Within GGA-PBEsol, W2CoB2 [Immm] is found to have an electrical resistivity at 300 K of 17 μΩ cm.

cubic ZrW₂ [#227] was studied in r²SCAN, where its electrical resistivity at 300 K equals 11 μΩ cm.

Within GGA-PBEsol, hexagonal Mo₂AsB [#187] is found to have an electrical resistivity at 300 K of 21 μΩ cm.

rock-salt TiN [#225] (+3.6% uniaxial strain along [001]) was studied in GGA-PBEsol, where its electrical resistivity at 300 K equals 17 μΩ cm. When unstrained TiN (rock-salt, Fm-3m) is measured, the resistivity is 25 μΩ cm.

hexagonal HfNbN₂ [#187] was studied in r²SCAN, where its electrical resistivity at 300 K equals 35 μΩ cm.

Within GGA-PBEsol, trigonal TiZr₂N₃ [#164] (on the lattice of HfZr2N3) is found to have an electrical resistivity at 300 K of 24 μΩ cm.

fluorite-type CoSi2 [Fm-3m] (+0.75% uniaxial strain along [001]) was studied in r²SCAN, where its electrical resistivity at 300 K equals 9 μΩ cm. In the lab, unstrained CoSi2 (Fm-3m) shows a resistivity of 17.25 μΩ cm.

Within GGA-PBEsol, Zr2TaHfN4 [P-6m2] is found to have an electrical resistivity at 300 K of 26 μΩ cm.

IrCuAl [P3m1] was studied in GGA-PBEsol, where its electrical resistivity at 300 K equals 18 μΩ cm.

hcp Os was studied in GGA-PBEsol, where its electrical resistivity at 300 K equals 7 μΩ cm. Measurements on Os (P63/mmc) find a resistivity of 9.09 μΩ cm (273 K, electrical conductivity).

hcp Mg [#194] was studied in r²SCAN, where its electrical resistivity at 300 K equals 4 μΩ cm. Measurements on Mg (P63/mmc) find a resistivity of 4.4 μΩ cm (hcp).

trigonal TiWN [#156] (on the lattice of TiWC) was studied in r²SCAN, where its electrical resistivity at 300 K equals 21 μΩ cm.

gamma-TiAl [P4/mmm] was studied in GGA-PBEsol, where its electrical resistivity at 300 K equals 20 μΩ cm. When TiAl (phase not stated) is measured, the resistivity is 48.5 μΩ cm (fused sample).

beta-Sn [#141] was studied in GGA-PBEsol, where its electrical resistivity at 300 K equals 10 μΩ cm. When Sn (I41/amd) is measured, the resistivity is 12 μΩ cm (β, 293.15 K).

Within GGA-PBEsol, orthorhombic TiTaAl₂ [#47] is found to have an electrical resistivity at 300 K of 18 μΩ cm.

AuCu3-type LuPd₃ was studied in GGA-PBEsol, where its electrical resistivity at 300 K equals 11 μΩ cm.

Within r²SCAN, trigonal NbWCN [#156] (remark: doubtful) is found to have an electrical resistivity at 300 K of 25 μΩ cm.

C15 LaNi2 [Fd-3m] was studied in GGA-PBEsol, where its electrical resistivity at 300 K equals 31 μΩ cm.

C15 ZrMo₂ (+1.2% biaxial strain in the (001) plane) was studied in GGA-PBEsol, where its electrical resistivity at 300 K equals 13 μΩ cm.

Within r²SCAN, tetragonal TaMo [#129] is found to have an electrical resistivity at 300 K of 6 μΩ cm.

hexagonal HfN [#194] (on the lattice of NbN) was studied in r²SCAN, where its electrical resistivity at 300 K equals 14 μΩ cm. Experiment gives unstrained HfN (Fm-3m) a resistivity of 33 μΩ cm (295 K, handbook value).

B11 ZrAg [#129] was studied in GGA-PBEsol, where its electrical resistivity at 300 K equals 15 μΩ cm.